Calculated properties

rev-vdW-DF2 run on RbAlPH (space group P6_3mc, No. 186) finished: lowest Γ-point phonon frequency excluding acoustic modes (imaginary reported as negative) = 61.75 cm-1
EAM (force field) run on MgTi2Pd3 (space group P4/mmm, No. 123) (remark: doubtful: it relaxed to a cell whose proportions differ from the given one's by over 8%) finished: V/N = 17.1 A^3/atom
LDA run on Al4GeO8 (space group C2/m, No. 12), [100] axis strained uniaxially by -2% finished: calculated E_g^dir = 3.974 eV
r²SCAN run on GdSnN (space group P4/nmm), at 0.5 GPa finished: lowest Γ-point phonon frequency excluding acoustic modes (imaginary reported as negative) = 29.55 cm-1
MACE-MPA-0 (machine-learned potential) run on TaIrCo (space group P6_3/mmc, No. 194) finished: elastic constant C44 = 113.0 GPa, Poisson's ratio (Hill) = 0.317, longitudinal wave speed c_L in a polycrystal = 5.401 km/s, v_t (polycrystal) = 2.795 km/s, Θ_D (elastic) = 386.1 K
r²SCAN run on LuSeF (space group P4/nmm, No. 129) finished: crystallographic density D_x = 8.991 g/cm³, mean nearest-neighbour distance = 2.567 Å, lattice parameter along the a axis = 3.785 Å, c-axis length = 7.036 Å, mean Lu-site bond distance (CN = 4) = 2.425 Å
r2SCAN+SOC run on Be3CdSe2Te2 (space group R3m, No. 160) finished: formation enthalpy = -0.60 eV per atom
SevenNet-0+D3(BJ) (machine-learned potential) run on zinc hexafluorotitanate (space group Fm-3m, No. 225) finished: formation enthalpy = -2.94 eV per atom
r²SCAN run on Na2Al2Po3Te (space group Fmm2, No. 42) finished: crystallographic density D_x = 5.671 g/cm³, mean nearest-neighbour distance = 2.899 Å, lattice parameter along the a axis = 6.999 Å, unit cell dimension b = 11.98 Å, c-axis length = 11.94 Å, Po–neighbour distance averaged over the 2 closest atoms = 2.743 Å
EV93 run on Ga6P3As2Sb (space group Pmm2, No. 25) finished: electron effective mass m* = 0.11 m_0
HSE run on pyrite-type GeN2, +1.5% (001) biaxial strain finished: calculated band gap E_g = 3.53 eV
GW (G0W0 from PBEsol) run on disilicon dinitride oxide (space group Cmc2_1, No. 36), +1.6% (100) biaxial strain finished: calculated E_g^dir = 6.920 eV
GGA-PBEsol run on yttrium indium oxide (space group Pnma, No. 62), at a pressure of 3 GPa finished: V/N = 12.6 A^3/atom; vs measured: YInO3 (P63cm) at ambient pressure: volume = 13.86 Å³/atom (diffraction)
MACE-MPA-0 (machine-learned potential) run on IrWO5 (space group Amm2) (remark: without LO-TO splitting) finished: maximum zone-center phonon frequency (no LO-TO splitting) = 805 cm-1
GGA-PBEsol run on V4NbC4 (space group I4/m) finished: V/N = 10.1 A^3/atom
SG4 run on Na2Li2SrP2 (space group R-3m, No. 166) finished: V/N = 20.5 A^3/atom